Formula	Space group	observed	Method	V/N [Å³ per atom]
In2Sn2Te3	R-3m, No. 166	-	r2SCAN+rVV10	31.9
Fe3Ge2O8	C2/m, No. 12	Fe3Ge2O8 (P21/c): volume = 11.06 Å³/atom (diffraction)	r2SCAN+U	11.7
iridium diboride	Pmmn, No. 59	-	HSE06	9.4
Ba2LaGaSe5	Ima2	-	SCAN	29.1
Ba2NiTeO6	R-3m, No. 166	volume = 13.87 Å³/atom (diffraction)	r2SCAN+U	14.0
CuC5O2N2H3Br	Pmc2_1, No. 26	volume = 12.54 Å³/atom (293 K, diffraction)	r2SCAN+rVV10	11.9
LiPtAsO5	P-1	-	r²SCAN	11.1
La4Al4Ge6Si12O13	Immm, No. 71	-	r²SCAN	15.7